DFT results

crystal	space group	case	theory	remark	result	measured
rhombohedral ZnP2	R3m, #160	-	optPBE-vdW	without LO-TO splitting	highest Γ-point phonon frequency 372 cm⁻¹	-
IrO2	P42/mnm	+3.38% shear strain between [100] and [001]	HSE06	-	calculated E_gap 0.00 eV	unstrained IrO2 (rutile, P42/mnm): band gap = 0 eV (metallic, no gap)
triclinic Zn4Cd6SeSTe8	P1, #1	-0.5% biaxial strain in the (001) plane	r²SCAN	-	volume 30.6 A^3/atom	-
Ge7Si6C3	R3m	-	MACE-MPA-0 (machine-learned potential)	without LO-TO splitting	highest Γ-point phonon frequency 592 cm⁻¹	-
orthorhombic HgZn3Se3Te	Imm2, #44	-	GW (G₀W₀@r2SCAN)	-	calculated E_gap 1.05 eV	-
YPtSn	F-43m	-	r²SCAN	-	ΔHf -1.14 eV per atom	-
tetragonal FeGaAl	I4mm, #107	at 4 GPa	OFR2	-	volume 12.1 A^3/atom	-
orthorhombic CsRb3Pb2Sb4	Amm2, #38	-	LDA	doubtful	density of states N(E) averaged over approximately EF ± 0.2 eV 0.823 states/eV per atom	-
VPtS3Se	Pm	on the lattice of SnPtS3Se	rev-vdW-DF2	-	magnetic moment 0.18 μB/atom	-
β-BaB2O4	-	-2% uniaxial strain along [0001]	r²SCAN	-	volume 13.6 A^3/atom	unstrained BaB2O4 (R3c): volume = 13.85 Å³/atom (173 K, diffraction)
hexagonal La2NiSi3	P-62m, #189	-	PET-OMat-S (machine-learned potential)	without LO-TO splitting	highest Γ-point phonon frequency 422 cm⁻¹	-
tetragonal LaY2Co2B2N3	I4/mmm, #139	-	r²SCAN	doubtful: it includes the strain energy of another functional's geometry	ΔHf -1.23 eV per atom	-
rhombohedral Mg2TiAu2Ga2	R-3m, #166	-	PET-MAD-S 1.6 (machine-learned potential)	-	lowest ω_opt(Γ) (< 0 if imaginary) 69.41 cm⁻¹	-
VSe	P63/mmc	+1.2% biaxial strain in the (10-10) plane	r²SCAN	not the ground state	maximum site-projected spin moment 2.725 μB; mean biaxial stress (tension positive) 1.687 GPa	-
body-centered cubic Si	Im-3m, #229	-	WC	-	calculated E_gap 0.00 eV	Si (cubic, Fd-3m): band gap = 1.11 eV
rhombohedral V4WC4P	R-3m, #166	-	mBEEF	-	ΔHf -0.34 eV per atom	-
cubic Rb2AgRhF6	Fm-3m, #225	-	r²SCAN	doubtful	reciprocal of the direction-averaged inverse hole effective mass 5.828 m0	-
rhombohedral CsScSSe	R3m, #160	-	SevenNet-l3i5 (machine-learned potential)	without LO-TO splitting	highest Γ-point phonon frequency 275 cm⁻¹	-
hexagonal BaRh3Cu2	P6/mmm, #191	-	PBEsol	-	volume 16.8 A^3/atom	-
MnRh2Sb	I4/mmm	-	SevenNet-0 (machine-learned potential)	doubtful: it relaxed to a cell whose proportions differ from the given one's by over 8%	volume 15.7 A^3/atom	-
VTaSe4	P2/c	-	PBEsol	-	magnetic moment 0.14 μB/atom	-
trigonal HfVMo2N4	P3m1, #156	-	PET-MAD-S 1.6 (machine-learned potential)	-	lowest ω_opt(Γ) (< 0 if imaginary) 107.5 cm⁻¹	-
rhombohedral ZnO	R3m, #160	-2% biaxial strain in the (10-10) plane	mBJ	-	calculated E_gap 2.55 eV	unstrained ZnO (wurtzite, P63mc): band gap = 3.44 eV (low temperature)
tetragonal PdSn3Bi3	I4mm, #107	-	HSE06	-	ΔHf 0.00 eV per atom	-